Calculated properties

According to PET-OMat-S (machine-learned potential), TaNbCo2SiGe in I-4 has a Hill-averaged shear modulus G$_{H}$ of 94.84 GPa, a Hill-averaged Young's modulus of 244.4 GPa, a highest phonon frequency at q = 0 for the cell used in the calculation of 344.9 cm-1, a mixing enthalpy with respect to P$\bar{4}$m2 TaNbCo$_{2}$Si$_{2}$ and P$\bar{4}$m2 TaNbCo$_{2}$Ge$_{2}$ of 0.030 meV atom⁻¹, a Voigt-Reuss-Hill Poisson ratio ν$_{VRH}$ of 0.288 and an aggregate compressional wave velocity V$_{P}$ of 5.971 km s⁻¹.

At the DFT-PBEsol level, Hf3N4 in C2/m shows a mean atomic volume of 13.0 Å^3/atom. Experiment gives Hf3N4 (I-43d) a volume of 10.75 Å³/atom (diffraction).

At the PET-OMat-S (machine-learned potential) level, tetragonal ScRuCo$_{2}$C in No. 123 ((001) in-plane biaxial strain of -2%) shows a mean atomic volume of 11.6 Å^3/atom.

At the MACE-MPA-0 (machine-learned potential) level, hexagonal Zr$_{3}$N in No. 182 shows a formation energy from the elements of -0.94 eV/atom.

At the optPBE-vdW level, Ga2Al2AsBi3 in P3m1 shows a Hill-averaged shear modulus G$_{H}$ of 21.24 GPa, a Hill-averaged Young's modulus of 54.00 GPa, an elastic tensor component C$_{11}$ of 68.74 GPa, an elastic tensor component C$_{12}$ of 28.49 GPa, an elastic tensor component C$_{13}$ of 18.14 GPa and an elastic tensor component C$_{33}$ of 86.95 GPa.

At the PET-OMAD-S (machine-learned potential) level, tetragonal BaAu$_{2}$Zn$_{2}$ in No. 139 shows an elastic tensor component C$_{44}$ of 21.41 GPa, a Voigt-Reuss-Hill Poisson ratio ν$_{VRH}$ of 0.406, an aggregate compressional wave velocity V$_{P}$ of 2.887 km s⁻¹, a v$_{t}$ (polycrystal) of 1.146 km s⁻¹ and a Debye temperature from elastic constants of 137.7 K.

At the DFT-PBEsol level, trigonal In$_{2}$GaP$_{2}$As in No. 156 shows a mean atomic volume of 24.5 Å^3/atom.

At the vdW-DF-cx level, tetragonal Ti$_{2}$Pd in No. 129 shows a formation energy from the elements of -0.33 eV/atom.

According to HSEsol, hexagonal ScPt$_{2}$Ga in No. 194 has a mean atomic volume of 16.7 Å^3/atom.

At the LDA+SOC level, tetragonal FeIr$_{3}$ in No. 123 ((110) in-plane biaxial strain of +3.6%) shows a net spin moment of 0.00 Bohr magnetons per atom.

According to DFT-PBEsol, La2PSb in P4/mmm has a DOS within ~0.2 eV of E$_{F}$ of 0.116 states/eV per atom.

At the N12 level, cubic SrCaAuP in No. 216 shows an effective mass of electrons of 0.15 m₀.

At the r²SCAN-L level, monoclinic Ac$_{3}$H$_{3}$I$_{2}$ClBr$_{3}$ in No. 8 shows a calculated energy band gap of 4.27 eV.

At the DFT-HSE06 level, tetragonal Zr$_{2}$AgAl in No. 123 (uniaxially strained by +1.5% along [110]) shows a mean atomic volume of 19.5 Å^3/atom.

According to DFT-PBEsol, monoclinic La$_{2}$YFe$_{3}$Si$_{6}$ in No. 12 has a DOS within ~0.4 eV of E$_{F}$ of 0.738 states/eV per atom.

At the DFT-PBEsol level, Ca4H6BrCl in C2/m (remark: without LO-TO splitting) shows a highest Γ-point phonon frequency of 1123 cm-1.